Computed values

Crystal; Space group; Theory; Remark; Highest-frequency Γ mode without LO–TO splitting [cm⁻¹]; expt.
Zn2Sn2AsP3; C2, No. 5; r²SCANh; without LO-TO splitting; 352; -
Mn5V4O12; C2/c; r²SCAN+U; without LO-TO splitting; 667; -
aluminum niobate (AlNbO4); P2/c, No. 13; DFT-HSE06; without LO-TO splitting; 861; -
lithium hexatitanate (Li2Ti6O13); C2/m, No. 12; r²SCANh; without LO-TO splitting; 954; -
Gd2ZrO5; C2/c; DFT-r2SCAN; without LO-TO splitting; 726; -
potassium tantalate (KTaO3); Pm-3m, No. 221; r²SCANh; without LO-TO splitting; 536; highest zone-centre phonon 543 cm⁻¹ (powder, 300 K, infrared reflectivity)
tetragonal silver gallium sulfide; -; DFT-r2SCAN; without LO-TO splitting; 358; highest zone-centre phonon 368.3 cm⁻¹ (E(TO) mode)
MgV4O10; P-1, No. 2; r²SCAN+U; without LO-TO splitting; 916; -
Ag2ZnGeS4; Pc, No. 7; DFT-r2SCAN; without LO-TO splitting; 384; -
Ba6HfO8; Fm-3m, No. 225; PBE0; without LO-TO splitting; 561; -
Sr3GeO5; P4/ncc, No. 130; r²SCAN0; without LO-TO splitting; 837; -
tantalum borate (TaBO4); I41/amd, No. 141; r²SCAN+rVV10; without LO-TO splitting; 1011; -